DFT results

[LDA] W2SSe3 (C2/m), sheet, 1 layer (remark: doubtful): VBM depth below vacuum = 5.67 eV
[LDA (VWN)] WS2 (P63/mmc), sheet, 1 layer: calculated band-gap energy = 1.91 eV [lab value: WS2 (P63/mmc): optical gap 1.98 eV (nanostructure, 1 layer, room-temperature photoluminescence)]
[r2SCAN+SOC] Al₂Sn (P6₂22): D(E) averaged from about 0.2 eV below to about 0.2 eV above E_F = 0.438 states/eV per atom
[HSE06] Sc2O3 (C2/m), (100) surface, 22.5 Å film: VBM depth below vacuum = 7.50 eV
[PBE] In₇Al₂Ni₆ (R3): D(E) averaged from about 0.4 eV below to about 0.4 eV above E_F = 0.350 states/eV per atom, formation energy referenced to the P-3m1 phases of Ni₂In₃ and Ni₂Al₃ = 46.97 meV atom⁻¹
[PBE] (110)-oriented TiLuN₂ surface (P4/mmm), 6.7 Å film: surface energy per unit area = 0.95 J/m2
[r²SCAN] Al₃BAs₄ (P-43m): volume per atom = 20.5 Å3/atom
[PBE] MoAl12 (Im-3): unit-cell edge length a = 7.584 Å, crystallographic density D_x = 3.196 g/cm³, average nearest-neighbour interatomic distance = 2.733 Å, minimum atomic pair distance r_min = 2.733 Å [lab value: a = 7.573 Å (body-centred cubic), density 3.28 g/cm³ (pycnometric)]
[PBEsol] Sc₄YN₅ (I4/m), point defect V_Y (q = 0), 40-atom cell, from the pure elements: energy of formation = 8.83 eV
[r²SCAN] MgHgS2 (P4/mmm): enthalpy of formation = -0.84 eV atom⁻¹
[PBEsol] (11-20)-oriented GeSnSSe surface (R3m), 8.0 Å film: calculated band-gap energy = 0.76 eV
[PBE] MgGaInO₄ (R3m), point defect V_Mg (q = 0), 28-atom cell: total spin magnetic moment of the cell = 2 Bohr magnetons, largest local magnetic moment (spin contribution) = 0.382 Bohr magnetons
[PBE] ZnHgCdTe₃ (P3m1), point defect Bi_Hg, under -2.4% of biaxial strain in the (0001) plane (on the ordered crystal's own axes), 1 in 4: calculated widest gap in the density of states around E_F = 0.403 eV, calculated E_gap (HOMO-LUMO) = 0.000 eV
[HSE06@PBE] Na₆AsPSe₈ (P-4): calculated band-gap energy = 1.51 eV
[PBEsol] (110)-oriented zincblende CdSe surface (F-43m), 6.6 Å film: calculated band-gap energy = 1.47 eV [lab value: bulk CdSe (zincblende, F-43m): band gap 1.67 eV]
[optB88-vdW] WCu₂S₂Se₂ (Cmm2), ultrathin sheet, 1 layer (remark: doubtful): electron affinity (EA) = 4.18 eV